{"formula": "TaTiMoPd", "sg": "No. 99", "case": "sheared by +1.5% between the [100] and [001] axes", "xc": "DFT (PBEsol)", "electronic density of states near the Fermi level (within about 0.2 eV) [states/eV per atom]": 0.778, "average Fermi velocity [10⁵ m/s]": 3.482, "strain energy [meV atom⁻¹]": 0.687, "shear stress [GPa]": 0.921}
{"formula": "Li4SiGeS6", "sg": "P1", "xc": "hybrid DFT (HSE06)", "remark": "doubtful", "direction-averaged hole mass mh (harmonic mean) [mₑ]": 0.910}
{"formula": "PtAu8", "sg": "No. 139", "xc": "rev-vdW-DF2", "electronic density of states near the Fermi level (within about 0.2 eV) [states/eV per atom]": 0.303}
{"formula": "Ba2SnTiO6", "sg": "Fm-3m", "case": "-3% uniaxial strain along [110]", "xc": "DFT (r2SCAN)", "calculated Eg (direct) [eV]": 3.452}
{"formula": "Au5In", "sg": "No. 155", "xc": "PET-OMat-S (machine-learned potential)", "bulk modulus B [GPa]": 116}
{"formula": "HfPt3Se5Te3", "sg": "P3m1", "xc": "DFT (LDA)", "electronic density of states near the Fermi level (within about 0.4 eV) [states/eV per atom]": 0.326}
{"formula": "RbAgF6", "sg": "No. 166", "xc": "rSCAN", "direction-averaged hole mass mh (harmonic mean) [mₑ]": 4.329}
{"formula": "4H-germanium", "xc": "TPSS", "volume [Å3/atom]": 23.7, "experimental value": "Ge (Fd-3m): volume 22.63 Å³/atom (298 K, diffraction)"}
{"formula": "LiNbO3-type MgTiO3", "sg": "R3c", "case": "-1% biaxial strain in the (0001) plane", "xc": "HLE16", "remark": "doubtful", "me* [mₑ]": 2.23}
{"formula": "SiH8", "sg": "No. 119", "case": "under 0.5 GPa pressure", "xc": "DFT (LDA)", "direction-averaged hole mass mh (harmonic mean) [mₑ]": 1.204}
{"formula": "MnPd2In", "sg": "No. 225", "xc": "DFT (PBEsol)", "volume [Å3/atom]": 15.7}
{"formula": "Mn3PtPdNi7", "sg": "Pmmm", "xc": "DFT (LDA)", "calculated VBM–CBM gap [eV]": 0.00}
{"formula": "Lu3Ga2Al2N7", "sg": "R3m", "xc": "DD-r2SCANH+SOC", "calculated VBM–CBM gap [eV]": 1.66}
{"formula": "KNaSr2Cl6", "sg": "R3", "case": "-0.8% biaxial strain in the (10-10) plane", "xc": "DFT (PBEsol)", "strain energy [meV atom⁻¹]": 0.429, "average in-plane stress (tensile positive) [GPa]": -0.212}
{"formula": "CsCl-type barium sulfide", "case": "under 6 GPa pressure", "xc": "hybrid DFT (HSE06)", "me* [mₑ]": 0.34}
{"formula": "TiZrSnS6", "sg": "No. 146", "case": "at the lattice parameters of TiVSnS6", "xc": "r2SCAN+rVV10", "avg. NN distance rNN [Å]": 2.452, "Zr-site bond length averaged over the 6 nearest neighbours [Å]": 2.543}